Computed values

## CrWTa2P4 (#156)
SevenNet-l3i5 (machine-learned potential) results
remark: without LO-TO splitting
highest optical phonon frequency at Γ: 417 cm⁻¹

## Al3GaIn2N6 (#157), -1.2% [0001] uniaxial strain
PBE results
cell length a: 5.706 angstrom
unit-cell parameter c: 5.294 angstrom
calculated density: 5.165 g cm⁻³
mean NN distance: 1.947 angstrom
distance from nitrogen to the closest atom in its first coordination shell: 1.879 angstrom
longest N bond length in the first coordination shell: 2.183 angstrom

## L1₁-ordered CuPt, under biaxial strain of -0.5% in the (0001) plane
PBE results
remark: doubtful
DOS near EF (about ±0.2 eV): 0.429 states/eV per atom

## B4P2AsSb (Cm)
LDA results
directionally averaged hole effective mass (harmonic mean): 0.268 m_e

## ZrW2N3 (I4/mmm)
PET-OMat-S (machine-learned potential) results
remark: without LO-TO splitting
highest optical phonon frequency at Γ: 610 cm⁻¹

## ordered Ge1.5Si1.5N4 (#5), +0.8% [001] uniaxial strain
PBEsol results
remark: without LO-TO splitting
highest optical phonon frequency at Γ: 907 cm⁻¹

## Cd4S2SeTe (#47)
PBE results
volume: 23.6 Å³/atom

## CoB (#62), -2.4% [010] uniaxial strain
PBE results
volume: 7.7 Å³/atom
experiment: unstrained CoB (Pnma): volume = 7.86 Å³/atom (diffraction)